Simulation summary

At the PBE+D3(BJ) level, BVCGe (R3m) shows an atomic volume of 11.5 Å³ per atom.
At the rSCAN level, Nb3Bi (Pm-3n) shows an atomic volume of 19.4 Å³ per atom.
Experimentally, CaCr2O4 (Pmmn) has a volume of 11.79 Å³/atom (diffraction). At the rigid-ion Morse (force field) level, spinel CaCr2O4 shows an atomic volume of 12.2 Å³ per atom.
At the DFT (PBE) level, TaSi3C4 (P-43m) shows an atomic volume of 11.6 Å³ per atom.
At the PET-OMAD-S (machine-learned potential) level, Hf3CN2 (P6322) shows an atomic volume of 11.7 Å³ per atom.
According to GFN1-xTB (tight binding), B2NP (Cm) has an atomic volume of 8.8 Å³ per atom.
According to DFT (PBEsol), Cs2PbSnCl6 (cesium lead tin chloride) (Fm-3m) has an atomic volume of 34.3 Å³ per atom.
When AuZn (Pm-3m) is measured, the volume is 15.58 Å³/atom (diffraction). At the DFT (PBE) level, AuZn intermetallic (P63/mmc) shows an atomic volume of 19.2 Å³ per atom.
According to DFT (PBEsol), TiMo3C4 (P-6m2) has an atomic volume of 10.3 Å³ per atom.
At the PET-OMat-S (machine-learned potential) level, Pt3In5Ga intermetallic (I-4m2) shows an atomic volume of 21.9 Å³ per atom.
Experiment gives GeBi2Te4 (R-3m) a volume of 29.61 Å³/atom (diffraction). At the DFT-LDA level, GeBi2Te4 (I-4m2) shows an atomic volume of 32.1 Å³ per atom.
As measured, LaOI (P4/nmm) has a volume of 26.12 Å³/atom (diffraction). At the PBE+D3(BJ) level, LaOI (P4/nmm) shows an atomic volume of 25.7 Å³ per atom.
Measurements on Li2S (Fm-3m) find a volume of 15.62 Å³/atom (diffraction). At the WC level, antifluorite Li2S (Fm-3m) shows an atomic volume of 15.6 Å³ per atom.
In experiments on CsPbI3 (Pnma), the volume is 44.39 Å³/atom (293 K, diffraction). According to DFT (PBEsol), alpha-CsPbI3 (Pm-3m) has an atomic volume of 48.7 Å³ per atom.
At the PBE+D3(BJ) level, NdLaBr4 (C2/m) shows an atomic volume of 28.5 Å³ per atom.
According to SevenNet-l3i5 (machine-learned potential), NiZnGaBi intermetallic (P3m1) has an atomic volume of 19.6 Å³ per atom.
According to PBE+D3(BJ), SiSSe (P3m1) has an atomic volume of 19.3 Å³ per atom.
At the PET-OMat-S (machine-learned potential) level, collapsed tetragonal CaFe2As2 shows an atomic volume of 16.6 Å³ per atom.
According to MACE-MPA-0 (machine-learned potential), InGaTe2 (I222) has an atomic volume of 31.3 Å³ per atom.
At the SevenNet-0 (machine-learned potential) level, Zr4AlPb (P-6m2) shows an atomic volume of 22.2 Å³ per atom.
According to r2SCAN meta-GGA, ordered Cd0.75Zn0.25Te0.25Se0.75 (Amm2) has an atomic volume of 28.8 Å³ per atom.
At the r2SCAN meta-GGA level, ScInGa2Al4P8 (Pm) shows an atomic volume of 21.7 Å³ per atom.
According to DFT (PBE), Sr2ZrTiO6 (P4/mmm) has an atomic volume of 13.3 Å³ per atom.
At the PET-MAD-S 1.6 (machine-learned potential) level, Ag6In8BiSb (silver indium bismuth antimonide) (Cm) shows an atomic volume of 23.7 Å³ per atom.
As measured, GeO2 (P3121) has a volume of 13.53 Å³/atom (diffraction). At the PBEsol+SOC level, alpha-quartz GeO2 (P3121) shows an atomic volume of 13.6 Å³ per atom.
According to r2SCAN meta-GGA, Zn3Se2S (Imm2) has an atomic volume of 21.6 Å³ per atom.
According to MACE-MPA-0 (machine-learned potential), In2AlPSb2 (Imm2) has an atomic volume of 30.1 Å³ per atom.
According to DFT (PBEsol), AlGaAs2 (P3m1) has an atomic volume of 23.0 Å³ per atom.
At the DFT (PBE) level, ordered CdTe0.5Se0.5 (P-4m2) shows an atomic volume of 33.1 Å³ per atom.
Experimentally, ScGa (Cmcm) has a volume of 19.98 Å³/atom (diffraction). At the DFT (PBE) level, ScGa intermetallic (Pm-3m) shows an atomic volume of 18.9 Å³ per atom.
According to DFT (PBEsol), Ag2CeYSe4 (silver cerium yttrium selenide) (C2/m) has an atomic volume of 23.5 Å³ per atom.
Experimentally, Si (Fd-3m) has a volume of 20.02 Å³/atom (diffraction). At the optB88-vdW level, diamond cubic Si (Fd-3m) shows an atomic volume of 21.0 Å³ per atom.